Simulation summary

- Ag5Ba2AsSe5S (Cm, No. 8): DFT-PBEsol volume 23.6 Å³/atom
- TiTaSi (I4/mmm, No. 139): r2SCAN-L volume 15.6 Å³/atom
- ZnAu3 (I4/mmm, No. 139): DFT-PBEsol volume 16.3 Å³/atom; vs experiment: ZnAu3 (Cmce): volume = 16.26 Å³/atom (diffraction)
- 211 MAX phase vanadium aluminum carbide, -1% equibiaxial strain in (10-10): DFT-PBEsol volume 11.5 Å³/atom
- AlGa2P3 (P3m1, No. 156), +2% equibiaxial strain in (0001): PBEsol+D3(BJ) volume 20.7 Å³/atom
- Ga2In4P3As3 (P3m1, No. 156), at a pressure of 2 GPa: DFT-HSE06 volume 24.5 Å³/atom
- two-layer pseudowollastonite (calcium metasilicate) (C2/c, No. 15), +1% equibiaxial strain in (001): DFT-PBEsol volume 13.3 Å³/atom; vs experiment: unstrained CaSiO3 (C2/c): volume = 13.27 Å³/atom (diffraction)
- AgGaSe2 (Amm2): DFT-r2SCAN volume 22.6 Å³/atom; vs experiment: AgGaSe2 (I-42d): volume = 24.26 Å³/atom (diffraction)
- In4Sb3Bi (P-43m, No. 215): MACE-MPA-0 (machine-learned potential) volume 36.9 Å³/atom
- WMoNb4C2N4 (Cm, No. 8): PET-MAD-S 1.6 (machine-learned potential) volume 10.8 Å³/atom
- PbCaAg2Cl6 (R3, No. 146): vdW-DF3-opt1 volume 25.9 Å³/atom
- cubic cesium potassium antimonide: DFT (LDA) volume 36.1 Å³/atom
- Lu2Ba2O5 (P4/mmm, No. 123), +3% equibiaxial strain in (001): r2SCAN+D4 volume 17.7 Å³/atom
- cubic cadmium sulphide (F-43m, No. 216), +1% equibiaxial strain in (111): DFT-PBEsol volume 25.1 Å³/atom; vs experiment: unstrained CdS (F-43m): volume = 24.81 Å³/atom (diffraction)
- zirconium disilicide (P21/m, No. 11): r2SCAN+SOC volume 16.7 Å³/atom; vs experiment: ZrSi2 (Cmcm): volume = 16.71 Å³/atom (diffraction)
- Al2CuSe3I (Cm, No. 8), at a pressure of 8 GPa: SevenNet-0 (machine-learned potential) volume 22.4 Å³/atom
- Ta2VCo3 (R-3m): PET-OMat-S (machine-learned potential) volume 13.2 Å³/atom
- YHfNb2Ge2 (P4mm): DFT-r2SCAN volume 19.7 Å³/atom
- WMoTa10 (C2/m, No. 12), -0.75% equibiaxial strain in (001): EAM (force field) volume 17.4 Å³/atom
- D019 WIr3 (P63/mmc): DFT-r2SCAN volume 14.4 Å³/atom; vs experiment: volume = 14.35 Å³/atom (diffraction)
- GaBa2SbO6 (Fm-3m, No. 225): DFT-PBEsol volume 13.0 Å³/atom
- bismuth oxyselenide (I4/mmm, No. 139), -3% equibiaxial strain in (110): DFT-PBEsol volume 17.5 Å³/atom; vs experiment: unstrained Bi2O2Se (I4/mmm): volume = 18.49 Å³/atom (diffraction)
- ZnCdMg2O4 (P4mm, No. 99): MACE-MPA-0+D3(BJ) (machine-learned potential) volume 10.7 Å³/atom
- KGaSnS4 (I-4): MACE-MPA-0 (machine-learned potential) volume 29.7 Å³/atom